{"formula": "BaSrF4", "sg": "P4/mmm", "case": "-1% biaxial strain in the (100) plane", "xc": "PET-MAD-S 1.6 (machine-learned potential)", "volume [Å³ per atom]": 18}
{"formula": "cubic perovskite SnCsF3", "measured": "SnCsF3 (P21/c): volume = 22.72 Å³/atom (296 K, diffraction)", "xc": "PBE+SOC", "volume [Å³ per atom]": 22}
{"formula": "ZrHfO4", "sg": "P2_1/c", "xc": "SevenNet-l3i5 (machine-learned potential)", "volume [Å³ per atom]": 13}
{"formula": "zinc-blende GaN", "sg": "F-43m", "measured": "GaN (P63mc): volume = 11.52 Å³/atom (diffraction)", "xc": "PBE+D3(BJ)", "volume [Å³ per atom]": 12}
{"formula": "SiO2", "sg": "P6_222", "case": "+0.75% biaxial strain in the (10-10) plane", "measured": "unstrained SiO2 (P6222): volume = 13.23 Å³/atom (diffraction)", "xc": "DFT-PBEsol", "volume [Å³ per atom]": 14}
{"formula": "Sn2GeSiO8", "sg": "Cmm2", "case": "-3% uniaxial strain along [001]", "xc": "PBE+D3(BJ)", "volume [Å³ per atom]": 10}
{"formula": "Ta2C", "sg": "Fd-3m", "measured": "Ta2C (P-3m1): volume = 13.77 Å³/atom (293 K, diffraction)", "xc": "DFT (r2SCAN)", "volume [Å³ per atom]": 14}
{"formula": "Sc2LuAlO6", "sg": "P-6m2", "case": "at 6 GPa", "xc": "DFT-PBEsol", "volume [Å³ per atom]": 11}
{"formula": "Fe2RuBiO6", "sg": "R3", "xc": "DFT-PBE", "volume [Å³ per atom]": 12}
{"formula": "Pb2CGe", "sg": "P-4m2", "xc": "MACE-MPA-0 (machine-learned potential)", "volume [Å³ per atom]": 25}
{"formula": "β-MgCl2", "measured": "volume = 22.68 Å³/atom (diffraction)", "xc": "PBE+D3(BJ)", "volume [Å³ per atom]": 22}
{"formula": "wurtzite SiGe", "sg": "P63mc", "case": "-2% uniaxial strain along [1-100]", "xc": "DFT (LDA)", "volume [Å³ per atom]": 20}
{"formula": "MgHg5S6", "sg": "P3m1", "xc": "BLYP+D3", "volume [Å³ per atom]": 26}
{"formula": "Ni20B6Sn3", "sg": "Fm-3m", "measured": "volume = 10.26 Å³/atom (diffraction)", "xc": "DFT (r2SCAN)", "volume [Å³ per atom]": 10}
{"formula": "Ti2BiKO6", "sg": "P4/mmm", "xc": "MACE-MPA-0 (machine-learned potential)", "volume [Å³ per atom]": 12}
{"formula": "Ni4GeSi3", "sg": "Pm", "case": "+1.2% biaxial strain in the (001) plane", "xc": "PET-OMat-S (machine-learned potential)", "volume [Å³ per atom]": 13}